Computed values

Calculations on Bi₂S₃ (R3̄m) with r2SCAN+D3(BJ) yield a unit-cell parameter a of 4.014 angstrom, a c of 28.04 angstrom, a mass per unit volume of 6.546 g/cm^3, a mean nearest-neighbour distance of 2.773 angstrom, a minimum first-shell coordination distance d_min of Bi of 2.723 angstrom and a first-shell Bi bond distance (max.) of 2.973 angstrom. Measurements on Bi2S3 (bismuthinite, Pnma) find a density of 6.78 g/cm³.

Calculations on ordered PtGe₀.₃₇₅Si₀.₆₂₅ (Pm) ((001) in-plane biaxial strain of -0.5%) with DFT (PBE) yield a unit-cell parameter a of 5.685 angstrom, a b of 3.644 angstrom, a c of 12.23 angstrom, a mass per unit volume of 12.58 g/cm^3, a mean nearest-neighbour distance of 2.449 angstrom and a minimum first-shell coordination distance d_min of Si of 2.408 angstrom.

With DFT (PBE), we obtain for ordered Ta₀.₅Nb₀.₅P (Pmm2) (uniaxial strain ε = +1.6% along [010]) a unit-cell parameter a of 3.304 angstrom, a b of 3.389 angstrom, a c of 5.725 angstrom, a mass per unit volume of 8.697 g/cm^3, a mean nearest-neighbour distance of 2.551 angstrom and a minimum first-shell coordination distance d_min of Ta of 2.550 angstrom.

With DFT (PBEsol), we obtain for Ag3Cu3Sn2 (Pm) (+1.5% biaxial strain in the (001) plane) a unit-cell parameter a of 5.147 angstrom, a b of 4.587 angstrom, a c of 5.544 angstrom, a mass per unit volume of 9.543 g/cm^3, a mean nearest-neighbour distance of 2.729 angstrom and a minimum first-shell coordination distance d_min of Sn of 2.717 angstrom.

With DFT (PBE), we obtain for Ni₃Sb (Pmmn) (uniaxial strain ε = -2% along [001]) a unit-cell parameter a of 4.300 angstrom, a b of 5.393 angstrom, a c of 4.454 angstrom, a mass per unit volume of 9.578 g/cm^3, a mean nearest-neighbour distance of 2.565 angstrom and a minimum first-shell coordination distance d_min of Ni of 2.559 angstrom. In experiments on Ni3Sb (Pmmn), a = 4.301, b = 5.35, c = 4.526 Å (diffraction, on the paper's own axes).

Calculations on ordered Pt₅Ga₀.₅Al₀.₅P (Pmmm) (uniaxial strain ε = +3% along [100]) with DFT (PBEsol) yield a unit-cell parameter a of 4.014 angstrom, a b of 6.792 angstrom, a c of 7.664 angstrom, a mass per unit volume of 16.76 g/cm^3, a mean nearest-neighbour distance of 2.512 angstrom and a minimum first-shell coordination distance d_min of P of 2.387 angstrom.

Calculations on ordered Ta₀.₅Nb₀.₅As₀.₃₇₅P₀.₆₂₅ (Pm) (uniaxial strain ε = -0.8% along [100]) with DFT (PBE) yield a unit-cell parameter a of 6.732 angstrom, a b of 3.396 angstrom, a c of 11.57 angstrom, a mass per unit volume of 9.261 g/cm^3, a mean nearest-neighbour distance of 2.548 angstrom and a minimum first-shell coordination distance d_min of Ta of 2.512 angstrom.

With DFT (PBEsol), we obtain for ordered Sc₀.₅In₀.₅N (R3̄m) a unit-cell parameter a of 3.252 angstrom, a c of 15.57 angstrom, a mass per unit volume of 6.561 g/cm^3, a mean nearest-neighbour distance of 2.264 angstrom, a minimum first-shell coordination distance d_min of N of 2.245 angstrom and a first-shell N bond distance (max.) of 2.321 angstrom.

Calculations on Ga₃Au (Amm2) with DFT (PBEsol) yield a unit-cell parameter a of 5.983 angstrom, a b of 2.865 angstrom, a c of 8.214 angstrom, a mass per unit volume of 9.579 g/cm^3, a mean nearest-neighbour distance of 2.675 angstrom and a minimum first-shell coordination distance d_min of Ga of 2.668 angstrom.

With DFT-LDA, we obtain for Bi₃Al₃N₈ (P6̄) (15 GPa) a unit-cell parameter a of 8.001 angstrom, a c of 3.234 angstrom, a mass per unit volume of 7.595 g/cm^3, a mean nearest-neighbour distance of 1.887 angstrom and an average Bi-site bond length (4 nearest neighbors) of 2.087 angstrom.

With DFT (PBE), we obtain for TaNb3N4 (Pmm2) (+1.5% uniaxial strain along [010]) a unit-cell parameter a of 2.904 angstrom, a b of 2.956 angstrom, a c of 10.29 angstrom, a mass per unit volume of 9.689 g/cm^3, a mean nearest-neighbour distance of 2.235 angstrom and a minimum first-shell coordination distance d_min of Ta of 2.230 angstrom.

Calculations on siderite (FeCO₃) (R3̄c) with DFT (PBEsol) yield a unit-cell parameter a of 4.675 angstrom, a c of 14.89 angstrom, a mass per unit volume of 4.096 g/cm^3, a mean nearest-neighbour distance of 1.457 angstrom, a minimum first-shell coordination distance d_min of Fe of 2.110 angstrom and a first-shell Fe bond distance (max.) of 2.110 angstrom. As measured, it has a = 4.692, c = 15.38 Å (siderite, single crystal, X-ray diffraction) and a density of 3.96 g/cm³ (siderite, pure FeCO3).

Calculations on ScTaInC (P63mc) (+0.8% biaxial strain in the (0001) plane) with DFT (PBEsol) yield a unit-cell parameter a of 3.232 angstrom, a c of 14.55 angstrom, a mass per unit volume of 8.900 g/cm^3, a mean nearest-neighbour distance of 2.410 angstrom, a minimum first-shell coordination distance d_min of C of 2.170 angstrom and a first-shell C bond distance (max.) of 2.262 angstrom.

Calculations on ordered GaTe₀.₅Se₀.₅ (Fmmm) ((001) in-plane biaxial strain of -1%) with DFT (PBE) yield a unit-cell parameter a of 6.498 angstrom, a b of 11.22 angstrom, a c of 11.50 angstrom, a mass per unit volume of 5.484 g/cm^3, a mean nearest-neighbour distance of 2.712 angstrom and a minimum first-shell coordination distance d_min of Ga of 2.468 angstrom.

With DFT (PBEsol), we obtain for LaBrCl₂ (Pm) (uniaxial strain ε = -3% along [100]) a unit-cell parameter a of 7.276 angstrom, a b of 4.408 angstrom, a c of 7.565 angstrom, a mass per unit volume of 4.486 g/cm^3, a mean nearest-neighbour distance of 2.936 angstrom and a minimum first-shell coordination distance d_min of La of 2.859 angstrom.

Calculations on ordered Hf₀.₇₅Zr₀.₂₅S₁.₅Se₀.₅ (Pm) ((001) in-plane biaxial strain of +3%) with PBE+D3(BJ) yield a unit-cell parameter a of 6.487 angstrom, a b of 3.751 angstrom, a c of 11.54 angstrom, a mass per unit volume of 5.780 g/cm^3, a mean nearest-neighbour distance of 2.584 angstrom and a minimum first-shell coordination distance d_min of Zr of 2.564 angstrom.